Simulation summary

At the GW (G0W0@r2SCAN) level, K2SrCdSb2 (Pmc21) (start: r²SCAN) shows a computed Eg of 1.06 eV. According to an estimate of Ce³⁺'s light (PBEsol ΔSCF and a learned potential's force constants, scaled to measurement), orthorhombic Y₃O₄Cl (Cmcm) has an estimated Ce³⁺ 5d–4f photoluminescence (PL) energy of 3.08 eV. At the r2SCAN meta-GGA level, the tetragonal Ti₁₅ZrSr₈Ba₈O₄₈ (112) surface (I4mm) shows a surface energy σ of 1.45 J/m2. According to r2SCAN+rVV10, the monoclinic In₃₁PtTe₁₆Se₃₂ (11-1) surface (Cm) has a surface energy σ of 0.47 J/m2. According to r2SCAN meta-GGA, the orthorhombic GaCu₃ (102) surface (Pmmn) has a surface energy σ of 1.42 J/m2. At the r2SCAN meta-GGA level, CaPb3Te4 (Cmmm) shows a formation energy of the most stable exchange antisite pair of -0.13 eV. At the r2SCAN meta-GGA level, the hexagonal Al₂Pt₃La (30-31) surface (P6/mmm) shows a surface energy σ of 1.51 J/m2. According to r2SCAN meta-GGA, tetragonal Sn₄La₁₀O₃ (I4/mmm) has a compression modulus of 68 GPa. At the r2SCAN meta-GGA level, hexagonal ordered HfAs₀.₅P₀.₅ (P6₃/mmc) shows a computed Eg of 0.00 eV. At the r2SCAN meta-GGA level, the rhombohedral IrCd₃O₆ (21-34) surface (R-3) shows a surface energy σ of 0.99 J/m2. At the r2SCAN meta-GGA level, the tetragonal RhCeGe₃ (110) surface (I4mm) shows a surface energy σ of 1.18 J/m2. At the HSE06+D3 level, triclinic TiIn₁₆Sc₁₅S₄₈ (P1) (remark: the magnetic order is undecided) shows a net spin moment of 0.01 Bohr magnetons per atom.